Benchmark for VMo2S4 (C2/m)

Volume. Experiment gives 16.03 Å³/atom (diffraction). Calculations give 15.27 Å³/atom with GGA-PBEsol, 16.53 Å³/atom with r²SCAN, 16.13 Å³/atom with PET-OMat-S (machine-learned potential), 16.57 Å³/atom with MS-PBEl, 16.27 Å³/atom with SevenNet-l3i5 (machine-learned potential) and 16.18 Å³/atom with GGA-PBE.